Computed values

AgPd4Pr (#123) by r2SCAN => ΔHf -0.52 eV atom⁻¹
HfIr2Si (#62) by r2SCAN => mean atomic volume 15.4 Å^3/atom
Zr2CAs (#194) by r2SCAN => density 6.78 g/cc, decomposition energy ΔEd (compound minus competing phases) 29 meV per atom, cohesive energy per atom 6.60 eV atom⁻¹, density of states at the Fermi level 0.52 per eV per atom
TiSc2N2 (#71) by r2SCAN => modulus of elasticity in shear 99 GPa, Young's modulus E 249 GPa
WCs2O4 (#62) by a fit to the RPA's screening (on r2SCAN's bands) => screening parameter μ 1.29 Å⁻¹
alpha-MoSi2 (I4/mmm) by G0W0 from r2SCAN => excited-electron lifetime at 2 eV from one-shot GW 21.8 fs, G₀W₀ IMFP for 2 eV electrons 12.9 nm, G₀W₀ IMFP for 5 eV electrons 3.3 nm, G0W0 hole lifetime at 2 eV 20.9 fs, hot-hole inelastic mean free path λh at 2 eV from one-shot GW 8.1 nm
Sr2Rh3Sn (R-3m) by r2SCAN => current spin polarisation (positive for majority spin) 0.00 %, smallest unscreened plasma frequency for any polarisation direction 3.51 eV, largest principal plasma frequency 4.51 eV, bulk resistivity times mean free path, ρ0λ 16.8 10⁻¹⁶ Ω m², ρ × λ (best axis) 13.0 10⁻¹⁶ Ω m², resistivity scaling figure of merit ρ0 × λ (worst axis) 19.5 10⁻¹⁶ Ω m²
galena (PbS), gap: HSE06, wavelength: 248, thickness: 500 by r2SCAN with independent particles and HSE06's gap, where absorption reaches 1 per μm => photon energy at which the absorption coefficient reaches 1 μm⁻¹ 1.03 eV
LaSr4Te5 (#87) by r2SCAN+rVV10 => bulk modulus B 41 GPa
Dy2Hg3 (I4/mmm) by r2SCAN (remark: 4f moments left out) => total magnetic moment per atom 0.00 μ_B/atom
Zn2MoO7S (#4), temperature: 300 by r2SCAN => c-axis lattice thermal conductivity at room temperature from the Boltzmann transport equation with r2SCAN 1.16 W m⁻¹ K⁻¹
ordered SiSe0.5S0.5 (#11) by HSE06 with spin-orbit coupling => calculated band-gap energy 0.00 eV
Ta2Si(310) surface (#140) by r2SCAN => surface energy σ 3.08 J m⁻²
Al2Ir3Pr (#191) by r2SCAN => mean imaginary relative permittivity ε″ due to interband transitions in the 800–2500 nm range 39.7, spectrally averaged (700–1350 nm) volume-normalised absorption of a small nanosphere in water 4.6 μm² per μm³, spectrally averaged (400–700 nm) volume-normalised absorption of a small nanosphere in water 18.0 μm² per μm³
AlB2-type MgB2 by r2SCAN+rVV10 => modulus of elasticity in shear 129 GPa, Young's modulus E 303 GPa [experimental value: shear modulus = 115.6 GPa (polycrystal, 295 K, resonant ultrasound spectroscopy), Young's modulus = 272.5 GPa (ceramic, resonant ultrasound spectroscopy)]
SnCsSe3 (#2) by r2SCAN+rVV10 => density 4.80 g/cc, decomposition energy ΔEd (compound minus competing phases) -15 meV per atom, cohesive energy per atom 3.29 eV atom⁻¹ [experimental value: density = 4.762 g/cm³ (triclinic, single crystal, X-ray density)]
Er2GaTe (C2/m) by r2SCAN => density 8.09 g/cc, decomposition energy ΔEd (compound minus competing phases) 217 meV per atom, density of states at the Fermi level 0.55 per eV per atom
CsMnFeF6 (Imma) by r2SCAN+U => density 3.98 g/cc, decomposition energy ΔEd (compound minus competing phases) -16 meV per atom
cubic ZnRbF3 by r2SCAN => density 4.98 g/cc, decomposition energy ΔEd (compound minus competing phases) -20 meV per atom, cohesive energy per atom 3.79 eV atom⁻¹
Na4Ni5O10 (P-1) by Meep, on r2SCAN+U with the gap of HSE06 => extinction ratio of the wire-grid polariser at a wavelength of 193 nm 13.4 dB, wire-grid polarizer transmittance at 193 nm 25 %
La4SiO2 (#166) by r2SCAN+rVV10 => mean atomic volume 23.8 Å^3/atom
Ta3HfC4 (#65) by r2SCAN => density 14.01 g/cc, decomposition energy ΔEd (compound minus competing phases) -2 meV per atom, cohesive energy per atom 8.40 eV atom⁻¹, density of states at the Fermi level 0.28 per eV per atom
BaP3 (#12) by r2SCAN => mean atomic volume 24.7 Å^3/atom
PdTl2 (I4/mcm) by r2SCAN => ΔHf -0.17 eV atom⁻¹